* Te<sub>3</sub>SeO<sub>8</sub> (C2, monoclinic), pressure: 8 GPa: r2SCAN+D3(BJ)-ATM mean atomic volume 12.7 Å3/atom [expt.: Te3SeO8 (P-1) at ambient pressure: volume 14.64 Å³/atom (diffraction)]
* fcc palladium, uniaxial strain ∥ [111]: +1.6%: DFT (PBEsol) mean atomic volume 14.6 Å3/atom [expt.: unstrained Pd (Fm-3m): volume 14.71 Å³/atom (diffraction)]
* Ni5Al (Cmmm): hybrid DFT (HSE06) (remark: doubtful) mean atomic volume 11.2 Å3/atom
* CdS (R3m): r2SCAN+D4 mean atomic volume 25.1 Å3/atom [expt.: CdS (F-43m): volume 24.81 Å³/atom (diffraction)]
* In<sub>3</sub>GaP<sub>3</sub>As (Pm, monoclinic): DFT (r2SCAN) mean atomic volume 24.9 Å3/atom
* ZrSiC<sub>2</sub> (P3m1, trigonal), (0001) plane strained biaxially by +2.4%: PET-OMAD-S (machine-learned potential) mean atomic volume 13.5 Å3/atom
* LaYBi<sub>2</sub> (R-3m, rhombohedral), (10-10) plane strained biaxially by -1%: DFT (PBEsol) mean atomic volume 32.4 Å3/atom
* AlB<sub>5</sub>N<sub>6</sub> (P3m1, trigonal): r2SCAN-L mean atomic volume 6.7 Å3/atom